Calculated properties

Within RPBE+D3(BJ), the (11-20) facet of HgZnTe2 (No. 156) (4.4-Å-thick slab) is found to have a theoretical E_g (direct) of 2.527 eV. The point defect Si_{Ge}^0 in SnGeSi6 (No. 111) (32-atom supercell, elemental reference states) was studied in SCAN (remark: doubtful: it includes the strain energy of another functional's geometry), where its energy of formation equals 0.00 eV. Within GGA-PBE, a neutral Ti-on-Zr antisite in HfZrTiN3 (Imm2) (30-atom cell, from the pure elements) (remark: doubtful: it includes the strain energy of another functional's geometry) is found to have an energy of formation of -0.08 eV. Within GGA-PBE, the point defect P_{Si} in Ge3Si (No. 164) (1 in every 8 substituted) (remark: doubtful) is found to have a total spin magnetic moment of the cell of 0.283 μ_B and a maximum spin magnetic moment on a single atom of 0.019 μ_B. The point defect V_{N}^0 (site 4 of 4) in Ge3Si3N8 (No. 44) (28-atom host supercell) was studied in GGA-PBE, where its average outward movement of the atoms coordinating the defect site equals 0.030 Å and its maximum host-atom displacement equals 0.126 Å. The (110) facet of Rb4HCl3 (No. 123) (6.5-Å-thick slab) was studied in HSE06@PBE, where its theoretical E_g (direct) equals 3.977 eV. The point defect Sb_{Sn} (site 1 of 2) in Sn3GeO8 (No. 12) (1 in every 12 substituted) was studied in r²SCAN, where its lattice parameter along the a axis equals 9.320 Å, its b-axis lattice constant equals 6.271 Å, its cell length c equals 4.705 Å, its average nearest-neighbor distance at the 6-coordinate dopant site equals 2.011 Å and its volume change per atom equals 0.960 %. A sheet of AlBr3 (C2/m) (2 layers) was studied in PBE+D3(BJ), where its theoretical E_g (direct) equals 3.879 eV. A 2D sheet of Sb4SeS5 was studied in GGA-PBEsol, where its mean NN distance equals 2.508 Å, its height difference Δz between the highest and lowest atoms equals 6.561 Å, its lattice parameter along the a axis equals 3.796 Å, its b-axis lattice constant equals 13.90 Å, its nearest-neighbor distance averaged over S atoms equals 2.499 Å and its nearest-neighbor distance averaged over Se atoms equals 2.621 Å. orthorhombic germanium monosulfide was studied in LDA (VWN), where its theoretical E_g (direct) equals 1.092 eV. In experiments on it, the smallest direct gap is 1.59 eV (single crystal, 295 K, photoreflectance). A neutral Cd vacancy in MgCdZnTe3 (P3m1) (24-atom cell) was studied in DFT-LDA (remark: doubtful), where its total spin magnetic moment of the cell equals 0.203 μ_B and its maximum spin magnetic moment on a single atom equals 0.037 μ_B. Within rVV10, CuCrBr4 (No. 10) is found to have a magnetization M of 0.50 Bohr magnetons per atom.